With PET-OMAD-S (machine-learned potential), we obtain for ScInGa$_2$O$_6$ in #146 (-0.5% biaxial strain in the (0001) plane) a V/N of 11 Å^3/atom.

Calculations on SiGe$_3$O$_8$ in #71 (+3% biaxial strain in the (001) plane) with rigid-ion Morse (force field) yield a V/N of 10 Å^3/atom.

With PBE, we obtain for FeHfO$_3$ in #148 a total magnetic moment per atom of 0.8 μB per atom.

With PBE, we obtain for Ni$_2$RhAl$_3$ in #123 a bulk elastic modulus of 170 GPa.

Calculations on Cu2PbNP in P4/mmm with PBE yield a V/N of 16 Å^3/atom.

Calculations on Li$_5$PS$_4$Cl$_2$ in #38 with revPBE (remark: doubtful) yield an electron effective mass of 1.56 m_0.

Calculations on NaFeHf$_2$O$_6$ in #38 with PBEsol (remark: not the ground state) yield a total magnetic moment per atom of 0.5 μB per atom.

With PET-MAD-S 1.6 (machine-learned potential), we obtain for Pb$_3$S$_2$Se in #71 (+1.5% uniaxial strain along [100], other dimensions held) (remark: without LO-TO splitting) a highest Γ-point phonon frequency of 193 1/cm.

With PET-OMat-S (machine-learned potential), we obtain for VNbC2 in P-6m2 (-2% biaxial strain in the (0001) plane) a strain energy of 9.643 meV atom⁻¹ and an average in-plane normal stress (+ tensile, − compressive) of -8.768 GPa.

With PBE, we obtain for HfSiCSn in #25 an enthalpy of formation of 0.4 eV atom⁻¹.

With PET-OMat-S (machine-learned potential), we obtain for Cu2GaMnTe4 in I-4 a V/N of 28 Å^3/atom.

With PBE, we obtain for ScAlN$_2$ in #156 (+3.6% uniaxial strain along [11-20], other dimensions held) (remark: without LO-TO splitting) a highest Γ-point phonon frequency of 630 1/cm.

With MACE-MPA-0+D3(BJ) (machine-learned potential), we obtain for MgZn$_6$O$_7$ in #12 (-1.2% uniaxial strain along [010]) a V/N of 10 Å^3/atom.

With PBE, we obtain for Fe$_4$Co$_3$Ni in #65 (+1.5% uniaxial strain along [010], other dimensions held) an average nearest-neighbour interatomic distance of 2.470 Å, a minimum first-shell coordination distance d$_{min}$ of Ni of 2.488 Å and a largest Ni–ligand distance in the first coordination shell of 2.880 Å.

With MACE-MPA-0 (machine-learned potential), we obtain for Pb2RuNbO6 in P4/mmm (-2% biaxial strain in the (001) plane) a strain energy of 9.271 meV atom⁻¹ and an average in-plane normal stress (+ tensile, − compressive) of -5.720 GPa.

Calculations on Hf2ZrSSe5 in P3m1 (+1.6% biaxial strain in the (0001) plane, other dimensions held) with HSE06 yield a theoretical smallest direct gap of 1.656 eV.

Calculations on LaN in #225 (on the lattice of HoN) with PBEsol yield a bulk elastic modulus of 289 GPa. In the lab, LaN (rocksalt (B1), Fm-3m) shows a bulk modulus of 135 GPa (powder, 300 K, high-pressure XRD).

With PBE, we obtain for HfGeSi$_2$O$_8$ in #44 a directionally averaged hole effective mass (harmonic mean) of 1.616 m_0.

Calculations on ZrPtS$_4$ in #10 (-4.5% uniaxial strain along [010], other dimensions held) with PET-OMat-S+D3(BJ) (machine-learned potential) yield a strain energy of 20.86 meV atom⁻¹ and a uniaxial stress (+ tensile, − compressive) of -7.715 GPa.

Calculations on CsRbFCl in P4mm (+1% uniaxial strain along [110]) with SevenNet-l3i5 (machine-learned potential) yield a strain energy of 0.286 meV atom⁻¹ and a uniaxial stress (+ tensile, − compressive) of 0.254 GPa.

With PBE+D3(BJ), we obtain for W$_2$SSe$_3$ in #31 (-0.75% biaxial strain in the (001) plane) (remark: without LO-TO splitting) a highest Γ-point phonon frequency of 395 1/cm.

With PBE+U, we obtain for Ba4SrMn5O15 in P4/mmm a total magnetic moment per atom of 0.7 μB per atom.

Calculations on AgHF$_2$ in #166 with PET-MAD-S 1.6 (machine-learned potential) yield a C$_{44}$ of 1.76 GPa.

With r2SCAN, we obtain for Nb$_2$CB in #166 a DOS near E$_F$ (about ±0.2 eV) of 0.371 states/eV per atom and an average Fermi velocity of 5.400 10⁵ m/s.

With PBEsol, we obtain for LaSc$_2$S$_4$Br in #123 an electron effective mass of 0.72 m_0.

Calculations on quartz (SiO$_2$) in #154 (+1.5% biaxial strain in the (11-20) plane) with PBEsol yield an out-of-plane strain normal to (11$\bar{2}$0) of -0.058 %.

With PBE, we obtain for 2H-WTe$_2$ a directionally averaged hole effective mass (harmonic mean) of 0.474 m_0.

With PBE, we obtain for ZnSc2O4 in Fd-3m a C$_{44}$ of 87.53 GPa, a VRH Poisson's ratio of 0.286, a longitudinal wave velocity of the polycrystalline aggregate of 7.617 km s⁻¹, an isotropic aggregate V$_S$ of 4.172 km s⁻¹ and a Debye characteristic temperature from elastic data of 600.9 K.

With PBEsol, we obtain for CoPdFe in #164 a V/N of 12 Å^3/atom.

With PBE+D3(BJ), we obtain for ZrSnSe$_2$Te$_2$ in #10 (on the lattice of ZrPtSe2Te2) a DOS near E$_F$ (about ±0.2 eV) of 0.410 states/eV per atom.

With PBE, we obtain for LaMnGa2 in P4/mmm (+1.2% biaxial strain in the (001) plane) a total magnetic moment per atom of 0.8 μB per atom.

Calculations on TiNiGe half-Heusler with PBE yield a C$_{44}$ of 92.57 GPa.